When V3B7O13I in F-43c is calculated with r2SCAN+U, the computed Eg is 1.63 eV. When Li6Ag3Sn in P4/mmm is calculated with r²SCAN, the E_f is -0.18 eV atom⁻¹. We ran r²SCAN on La3SbO3 in #15 and found that its average volume per atom is 24.4 Å³ per atom. Experimentally, La3SbO3 (C2/m) has a volume of 22.02 Å³/atom (293 K, diffraction). When Ag2GeO3 in #2 is calculated with r²SCAN, the average volume per atom is 13.5 Å³ per atom. When Lu3InO6 in Ia-3 is calculated with r²SCAN, the bulk modulus B is 163 GPa. We ran r²SCAN on Chevrel Mo6MgS8 and found that its E_f is -0.89 eV atom⁻¹. When the (01-11) surface of LaMg2Bi2 in P-3m1 is calculated with r2SCAN+rVV10, the vacuum work function is 3.06 eV. We ran r2SCAN+rVV10 on Pb6S5 in #12 and found that its E_f is -0.51 eV atom⁻¹. We ran r2SCAN+rVV10 on NbSi2AsP3 in #160 and found that its average volume per atom is 20.0 Å³ per atom. We ran r²SCAN on LaBiO4 in C2/c and found that its bulk modulus B is 122 GPa. We ran HSE06 on Tl2Si2O5 in #225 and found that its computed Eg is 3.92 eV. When Ca2B5C7 in #25 is calculated with r²SCAN, the computed Eg is 0.00 eV. When SrCaCuSi in R3m is calculated with r2SCAN+rVV10, the average volume per atom is 28.9 Å³ per atom. When GaGe2AsH2Cl2 in P3m1 is calculated with r²SCAN, the ε∞ (r2SCAN) is 6.28. We ran HSEsol on Mg7LiRbTe6Se2 in #156 and found that its total magnetic moment per atom is 0.00 μB per atom. We ran r²SCAN on RuV in #129 and found that its spin polarization P of the electric current (P < 0 for minority spin) is 0.00 %, its ħω_p (minimum over directions) is 4.10 eV, its free-carrier plasma frequency along the direction where it is highest is 5.90 eV, its ρ0λ is 7.8 10⁻¹⁶ Ω m², its resistivity times electron mean free path along the axis where the product is smallest is 6.5 10⁻¹⁶ Ω m² and its (ρλ)_max (worst axis) is 13.3 10⁻¹⁶ Ω m².